First-principles data

| Formula | Symmetry | Case | experiment | Theory | Result |
|---|---|---|---|---|---|
| BaPd2InGe | P4/nmm | (100) surface, 6.7 Å film | - | hybrid DFT (HSE06) | density of states within about 0.2 eV of the Fermi level 0.435 states/eV per atom |
| Au3 In1 Mg2 Y3(010) surface | No. 38 | film 13.0 angstroms in thickness | - | hybrid DFT (HSE06) | work function 3.44 eV |
| Bi2Se2Te | Immm | (100) surface, 8.5 Å film | bulk Bi2Se2Te (alloy, R-3m): band gap = 0.25 eV (ARPES at 10-80 K) | DFT (r2SCAN) | computed smallest direct gap 1.389 eV |
| K1 Li1 O4 Se1 | No. 44 | - | - | RS-DDH | computed band gap 8.56 eV |